Within r2SCAN meta-GGA, a WNbAlMgN4(1 0 0) slab in Pmma, no. 51 is found to have a γ_surf of 2.9 J/m^2.

Within r²SCAN+rVV10, NiAs-type FeS in P63/mmc is found to have a mean atomic volume of 14 A^3/atom. As measured, FeS (P63/mmc) has a volume of 14.81 Å³/atom (diffraction).

Within r2SCAN meta-GGA, NbGe2 in P6222 is found to have an energy released on N2 uptake of 3.37 eV per molecule and a gravimetric N2 uptake in the first step of 5.9 %.

Au4NaCs3 in I-43m, no. 217 was studied in r2SCAN meta-GGA, where its crystal density equals 6.81 g/cc, its ΔE vs. competing phases equals 110 meV per atom and its crystal binding energy relative to isolated atoms equals 2.35 eV/atom.